DFT results

Cd7MgS7Se (R3m) / SevenNet-l3i5 (machine-learned potential) / shear modulus (Hill average) 15.62 GPa / Young's modulus (Hill average) 42.56 GPa / elastic constant C11 77.74 GPa / elastic constant C12 41.66 GPa / elastic constant C13 36.78 GPa / elastic constant C33 79.57 GPa
Cd2Si (cadmium silicide) (Fm-3m) / PET-OMAD-S (machine-learned potential) / shear modulus (Hill average) 15.06 GPa / Young's modulus (Hill average) 41.91 GPa / elastic constant C11 83.54 GPa / elastic constant C12 54.62 GPa / elastic constant C44 15.47 GPa / Poisson's ratio (Hill average) 0.391
Ba2ScBiO6 (barium scandium bismuth oxide) (Fm-3m) / GGA-PBEsol / shear modulus (Hill average) 85.07 GPa / Young's modulus (Hill average) 211.0 GPa / elastic constant C11 259.3 GPa / elastic constant C12 73.60 GPa / elastic constant C44 80.25 GPa
LaAg2Ga2 intermetallic (I4/mmm) / PET-OMat-S (machine-learned potential) / shear modulus (Hill average) 25.17 GPa / Young's modulus (Hill average) 67.54 GPa / elastic constant C11 108.2 GPa / elastic constant C12 42.64 GPa / elastic constant C13 62.36 GPa / elastic constant C33 89.56 GPa
Rb2CaSe2O8 (R-3m) / GGA-PBEsol / shear modulus (Hill average) 20.04 GPa / Young's modulus (Hill average) 51.98 GPa / elastic constant C11 69.99 GPa / elastic constant C12 34.60 GPa / elastic constant C13 23.92 GPa
VZnGa2 intermetallic (I-4m2) / PET-MAD-S 1.6 (machine-learned potential) / shear modulus (Hill average) 85.06 GPa / Young's modulus (Hill average) 206.4 GPa / elastic constant C11 229.0 GPa / elastic constant C12 113.5 GPa / elastic constant C13 46.93 GPa / elastic constant C33 217.4 GPa
NbRu5CoAl5 intermetallic (I-4m2) / SevenNet-l3i5 (machine-learned potential) / shear modulus (Hill average) 69.19 GPa / Young's modulus (Hill average) 187.2 GPa / elastic constant C11 302.5 GPa / elastic constant C12 155.7 GPa / elastic constant C13 170.1 GPa / elastic constant C33 315.4 GPa
LaZrP2 (lanthanum zirconium phosphide) (R-3m) / PET-OMat-S (machine-learned potential) / shear modulus (Hill average) 56.29 GPa / Young's modulus (Hill average) 141.5 GPa / elastic constant C11 162.7 GPa / elastic constant C12 51.16 GPa / elastic constant C13 72.02 GPa / elastic constant C33 157.4 GPa
Nb2MoCo6Al3 intermetallic (P4/mmm) / MACE-MPA-0 (machine-learned potential) / shear modulus (Hill average) 97.77 GPa / Young's modulus (Hill average) 254.6 GPa / elastic constant C11 326.4 GPa / elastic constant C12 122.7 GPa / elastic constant C13 170.5 GPa / elastic constant C33 363.1 GPa
TiNi6Zn intermetallic (P-6m2) / SevenNet-l3i5 (machine-learned potential) / shear modulus (Hill average) 61.05 GPa / Young's modulus (Hill average) 165.8 GPa / elastic constant C11 293.4 GPa / elastic constant C12 167.6 GPa / elastic constant C13 131.4 GPa / elastic constant C33 298.1 GPa
yttrium sesquisulfide (P21/m) / SOGGA / shear modulus (Hill average) 29.23 GPa / Young's modulus (Hill average) 76.24 GPa / Poisson's ratio (Hill average) 0.304 / longitudinal speed of sound in a polycrystal 5.200 km/s / transverse speed of sound in a polycrystal 2.759 km/s
Hf6ScGaN (hafnium scandium gallium nitride) (F-43m) / PET-OMat-S (machine-learned potential) / shear modulus (Hill average) 52.83 GPa / Young's modulus (Hill average) 138.0 GPa / elastic constant C11 170.8 GPa / elastic constant C12 92.15 GPa / elastic constant C44 64.36 GPa / Poisson's ratio (Hill average) 0.306
Pb2Mg2SSe3 (P4mm) / PET-OMAD-S (machine-learned potential) / shear modulus (Hill average) 22.85 GPa / Young's modulus (Hill average) 59.50 GPa / elastic constant C11 85.54 GPa / elastic constant C12 45.83 GPa / elastic constant C13 19.26 GPa / elastic constant C33 111.0 GPa
W2CoPt intermetallic (Pmmm), with the lattice vectors of W2IrPt / MACE-MPA-0 (machine-learned potential) / shear modulus (Hill average) 111.3 GPa / Young's modulus (Hill average) 280.4 GPa / Poisson's ratio (Hill average) 0.260 / longitudinal speed of sound in a polycrystal 4.513 km/s / transverse speed of sound in a polycrystal 2.571 km/s / elastic Debye temperature 342.5 K
TiNiSi-type TiPtGe / PET-OMat-S (machine-learned potential) / shear modulus (Hill average) 64.99 GPa / Young's modulus (Hill average) 172.7 GPa / Poisson's ratio (Hill average) 0.329 / longitudinal speed of sound in a polycrystal 4.810 km/s / transverse speed of sound in a polycrystal 2.428 km/s / elastic Debye temperature 322.7 K
Mn2CoNi9 intermetallic (P4/mmm) / MACE-MPA-0 (machine-learned potential) / shear modulus (Hill average) 101.5 GPa / Young's modulus (Hill average) 259.9 GPa / elastic constant C11 289.5 GPa / elastic constant C12 151.9 GPa / elastic constant C13 148.8 GPa / elastic constant C33 291.7 GPa
Cr2HgN (Pmmn) / PET-OMat-S (machine-learned potential) / shear modulus (Hill average) 44.64 GPa / Young's modulus (Hill average) 118.2 GPa / Poisson's ratio (Hill average) 0.324 / longitudinal speed of sound in a polycrystal 4.185 km/s / transverse speed of sound in a polycrystal 2.135 km/s / elastic Debye temperature 299.1 K
Zn2Hf7O16 (R-3) / SevenNet-0 (machine-learned potential) / shear modulus (Hill average) 68.51 GPa / Young's modulus (Hill average) 182.7 GPa / elastic constant C11 263.7 GPa / elastic constant C12 148.4 GPa / elastic constant C13 131.4 GPa / elastic constant C33 290.3 GPa
Ti2MnPd2CoAl2 (P-4m2) / PET-OMat-S (machine-learned potential) / shear modulus (Hill average) 62.14 GPa / Young's modulus (Hill average) 164.8 GPa / elastic constant C11 255.0 GPa / elastic constant C12 85.11 GPa / elastic constant C13 132.7 GPa / elastic constant C33 209.1 GPa
La3Co7Pd2 intermetallic (R-3m) / PET-OMat-S (machine-learned potential) / shear modulus (Hill average) 22.06 GPa / Young's modulus (Hill average) 61.65 GPa / elastic constant C11 143.2 GPa / elastic constant C12 98.33 GPa / elastic constant C13 69.38 GPa / elastic constant C33 141.6 GPa
La3Cu intermetallic (P4/mmm) / PET-OMat-S (machine-learned potential) / shear modulus (Hill average) 17.33 GPa / Young's modulus (Hill average) 43.77 GPa / energy relative to the Pnma structure 8.30 meV/atom / Poisson's ratio (Hill average) 0.263 / longitudinal speed of sound in a polycrystal 2.861 km/s / transverse speed of sound in a polycrystal 1.622 km/s
Rh2Ni3 intermetallic (I4/mmm) / PET-OMat-S (machine-learned potential) / shear modulus (Hill average) 92.68 GPa / Young's modulus (Hill average) 242.4 GPa / elastic constant C11 347.4 GPa / elastic constant C12 127.5 GPa / elastic constant C13 177.8 GPa / elastic constant C33 243.8 GPa
FeNi7 intermetallic (P-6m2) / MACE-MPA-0 (machine-learned potential) / shear modulus (Hill average) 88.33 GPa / Young's modulus (Hill average) 231.6 GPa / elastic constant C11 337.5 GPa / elastic constant C12 158.4 GPa / elastic constant C13 118.3 GPa / elastic constant C33 374.4 GPa
ScPt2Hg intermetallic (P4/mmm) / PET-MAD-S 1.6 (machine-learned potential) / shear modulus (Hill average) 47.56 GPa / Young's modulus (Hill average) 129.0 GPa / elastic constant C11 196.0 GPa / elastic constant C12 126.9 GPa / elastic constant C13 118.1 GPa / elastic constant C33 234.3 GPa
Mn3Ir4 intermetallic (I4/mmm) / MACE-MPA-0 (machine-learned potential) / shear modulus (Hill average) 130.9 GPa / Young's modulus (Hill average) 319.9 GPa / elastic constant C11 409.5 GPa / elastic constant C12 54.40 GPa / elastic constant C13 129.9 GPa / elastic constant C33 284.8 GPa
Mn5Ga2Pb (I-4m2) / PET-OMat-S (machine-learned potential) (remark: not the ground state) / shear modulus (Hill average) 52.36 GPa / Young's modulus (Hill average) 125.6 GPa / highest zone-centre vibration of the computed cell 245.2 cm⁻¹ / Poisson's ratio (Hill average) 0.200 / longitudinal speed of sound in a polycrystal 3.965 km/s / transverse speed of sound in a polycrystal 2.429 km/s
beta-iron monoboride (Pnma) / HSE (remark: doubtful) / shear modulus (Hill average) 143.1 GPa / Young's modulus (Hill average) 344.6 GPa / Poisson's ratio (Hill average) 0.204 / longitudinal speed of sound in a polycrystal 7.849 km/s / transverse speed of sound in a polycrystal 4.784 km/s / elastic Debye temperature 760.4 K; vs measured: Young's modulus 600 GPa (orthorhombic), Poisson's ratio 0.15
HgCd3Se2Te2 (P3m1) / PET-MAD-S 1.6+D3(BJ) (machine-learned potential) / shear modulus (Hill average) 13.70 GPa / Young's modulus (Hill average) 37.26 GPa / elastic constant C11 63.54 GPa / elastic constant C12 36.81 GPa / elastic constant C13 31.10 GPa / elastic constant C33 73.94 GPa
BeCd4Te5 (beryllium cadmium telluride) (I-4) / r²SCAN / shear modulus (Hill average) 17.82 GPa / Young's modulus (Hill average) 47.07 GPa / elastic constant C11 62.96 GPa / elastic constant C12 31.23 GPa / elastic constant C13 36.44 GPa
Zr3Ru2Cu intermetallic (Cmmm) / PET-OMat-S (machine-learned potential) / shear modulus (Hill average) 51.05 GPa / Young's modulus (Hill average) 137.9 GPa / Poisson's ratio (Hill average) 0.351 / longitudinal speed of sound in a polycrystal 5.107 km/s / transverse speed of sound in a polycrystal 2.448 km/s / elastic Debye temperature 315.5 K
rock-salt zirconium mononitride (Fm-3m) / CHGNet 0.3.0 (machine-learned potential) / shear modulus (Hill average) 48.02 GPa / Young's modulus (Hill average) 134.3 GPa / elastic constant C11 289.8 GPa / elastic constant C12 185.0 GPa / elastic constant C44 45.29 GPa / Poisson's ratio (Hill average) 0.398; vs measured: shear modulus 160 GPa, Young's modulus 510 GPa (fcc), C11 471 GPa (295 K, neutron scattering), C12 88 GPa (rock salt), C44 138 GPa (rock salt), Poisson's ratio 0.26
ScY2Ga2N5 (Imm2) / r²SCAN / shear modulus (Hill average) 39.20 GPa / Young's modulus (Hill average) 107.7 GPa / Poisson's ratio (Hill average) 0.374 / longitudinal speed of sound in a polycrystal 6.291 km/s / transverse speed of sound in a polycrystal 2.825 km/s